GaAlNP (P3m1), +2% biaxial strain in the (0001) plane, other dimensions held by r2SCAN => elastic strain energy 10.92 meV per atom, average in-plane stress (tensile positive) 5.530 GPa
ZrVTa2Ti2C6 (P3m1), -1% biaxial strain in the (0001) plane by PBE => average DOS within approximately ±0.4 eV of the Fermi level 0.307 states/eV per atom
TaTi3O8 (P2/m) by HSE06 => maximum atom-resolved spin moment 0.372 Bohr magnetons
ordered Ga0.5Al0.5N (Cm), biaxially strained by -3.6% in the (100) plane by HSE06@PBE => calculated min. direct gap 4.304 eV
ordered YSc0.5Ga0.5N2 (P2/m) by HSE03 => calculated min. direct gap 1.334 eV
antifluorite disodium oxide, biaxially strained by +1.6% in the (110) plane by PET-OMat-S (machine-learned potential) => V/N 14.9 Å³ per atom; vs lab value: unstrained Na2O (Fm-3m): volume = 14.25 Å³/atom (diffraction)
Re2K3OBr10 (I4/mmm) by PBEsol => calculated band gap Eg 0.00 eV
spinel iron(II) chromite, uniaxial strain ε = +1% along [110] by PET-OMat-S (machine-learned potential) => V/N 11.2 Å³ per atom; vs lab value: unstrained FeCr2O4 (Fd-3m): volume = 10.50 Å³/atom (diffraction)
ordered AlAs0.75P0.25 (P-43m) by r2SCAN+D3(BJ) => lowest zone-center optical phonon frequency (negative if imaginary) 108.2 1/cm
Mg2Zn3O5 (Imm2), -3% biaxial strain in the (010) plane by r2SCAN => harmonic average of the effective mass of holes over crystal directions 1.321 m_0, elastic strain energy 15.35 meV per atom, average in-plane stress (tensile positive) -6.660 GPa
NiCoRu (I4mm), at the lattice parameters of FeCoNi by r2SCAN (remark: doubtful) => maximum atom-resolved spin moment 1.646 Bohr magnetons
ordered Mg0.375Hg0.625O (Pm) by PBE => V/N 15.7 Å³ per atom